DFT results

## C$_{8}$H$_{8}$BF$_{2}$LiN$_{2}$O$_{4}$ (P2$_{1}$/m)
r2SCAN+rVV10 results
volume: 10 Å³ per atom

## ScTe$_{4}$Ti (P2/m)
r2SCAN+rVV10 results
volume: 29 Å³ per atom

## Pd0.492Ag0.508 (Fm-3m), random alloy
r2SCAN results
volume: 16 Å³ per atom

## CuFNbO$_{3}$ (P$\bar{1}$)
r2SCAN results
volume: 12 Å³ per atom
experiment: volume = 12.44 Å³/atom (diffraction)

## CuGeO$_{3}$ (P2$_{1}$/c)
r2SCAN results
volume: 10 Å³ per atom
experiment: CuGeO3 (Pmma): volume = 11.95 Å³/atom (diffraction)

## MoC0.233P0.767 (P-6m2), random alloy
r2SCAN results
volume: 13 Å³ per atom

## PuTe$_{3}$ (Cmcm)
r2SCAN+rVV10 results
volume: 30 Å³ per atom

## AsCu$_{3}$S$_{4}$ (Pmn2$_{1}$)
r2SCAN results
volume: 18 Å³ per atom
experiment: volume = 18.37 Å³/atom (diffraction)

## Y3.833In2.167WO12 (R-3), random alloy
r2SCAN results
volume: 13 Å³ per atom

## (Ta$_{0.75}$Ru$_{0.25}$)$_{2}$O$_{5}$ (C2/c), random substitutional alloy
r2SCAN results
volume: 12 Å³ per atom

## Bi$_{5}$Cu$_{4}$S$_{10}$ (C2/m)
r2SCAN results
volume: 22 Å³ per atom
experiment: volume = 22.17 Å³/atom (diffraction)

## Bi$_{3}$S$_{6}$Sb (P2$_{1}$/m)
r2SCAN+rVV10 results
volume: 26 Å³ per atom